Calculated properties

NbTaLa2O8 [Pnc2, No. 30], pressurized to 12 GPa
functional: PBE0@PBE
calculated band gap: 7.05 eV

NiSrBr6 [R-3, No. 148]
functional: DFT (r2SCAN)
G_VRH: 7.15 GPa
E_VRH: 19.68 GPa
second-order elastic constant C11: 38.04 GPa
second-order elastic constant C12: 18.59 GPa
second-order elastic constant C13: 20.35 GPa

AlIn3GaN5 [Imm2, No. 44]
functional: mBJ
hole effective mass (harmonic mean over directions): 0.456 m_e

Cu3Na3As2Se2S6 [P1, No. 1]
functional: MACE-MPA-0 (machine-learned potential)
average volume per atom: 23.0 A^3/atom

Pt4RhCu5 [C2/m]
functional: SevenNet-l3i5 (machine-learned potential)
G_VRH: 51.81 GPa
E_VRH: 141.7 GPa
ν_VRH: 0.368
longitudinal wave velocity of the polycrystalline aggregate: 4.120 km/s
polycrystalline transverse sound velocity: 1.885 km/s
Debye temperature (elastic): 264.5 K

SnRb2Cl4I2 [I4/mmm, No. 139]
functional: revTPSS
median of the optical transition energies: 7.727 eV

AlB4N3As2 [R3m, No. 160]
functional: DFT (PBEsol)
density of states within about 0.2 eV of the Fermi energy: 0.095 states/eV per atom

Cr2MoGe [Ama2, No. 40], -3% (010) biaxial strain
functional: DFT (r2SCAN)
a: 4.519 angstrom
unit-cell edge length b: 6.832 angstrom
lattice constant c: 6.470 angstrom
mass per unit volume: 9.065 g/cm3
mean distance to the closest neighbouring atom: 2.367 angstrom
shortest bond length from Mo to its first coordination sphere: 2.343 angstrom

Zn2HgCdS4 [Ama2, No. 40]
functional: PET-OMat-S (machine-learned potential)
average volume per atom: 23.2 A^3/atom

Cs3RhCl6 [R-3]
functional: hybrid DFT (HSE06)
calculated lowest direct bandgap: 3.683 eV

TaScMg [I4mm, No. 107], in the MgScZr lattice
functional: WC
density of states within about 0.2 eV of the Fermi energy: 0.992 states/eV per atom
average Fermi velocity: 2.766 10⁵ m/s

C12H10Cl2HgN2O4 [P-1, No. 2], pressurized to 1.5 GPa
functional: HSE06+D3(BJ)
calculated lowest direct bandgap: 3.186 eV

Al5Ru [P4/mmm, No. 123]
functional: PET-OMat-S (machine-learned potential)
remark: without LO-TO splitting
maximum zone-center phonon frequency (no LO-TO splitting): 387 cm-1

Mg2Cd4Se2S3Te [Cm], +5.4% shear strain between [100] and [010]
functional: DFT (r2SCAN)
hole effective mass (harmonic mean over directions): 0.454 m_e
E_strained − E_unstrained: 4.797 meV per atom
τ: 1.044 GPa

PbPt5P [P4/mmm, No. 123], -2.4% (110) biaxial strain
functional: DFT (r2SCAN)
density of states within about 0.2 eV of the Fermi energy: 0.408 states/eV per atom
E_strained − E_unstrained: 22.18 meV per atom
average of the two in-plane principal stresses (tension taken as positive): -8.708 GPa

HgCsN3O6 [R3, No. 146], -1.5% (0001) biaxial strain
functional: hybrid DFT (HSE06)
a: 7.808 angstrom
lattice constant c: 9.796 angstrom
mass per unit volume: 4.542 g/cm3
mean distance to the closest neighbouring atom: 1.529 angstrom
shortest bond length from Cs to its first coordination sphere: 3.185 angstrom
longest Cs–X distance (X = first-shell neighbor): 3.347 angstrom
experimental value: unstrained HgCsN3O6 (R3): a = 7.83 Å (powder X-ray diffraction)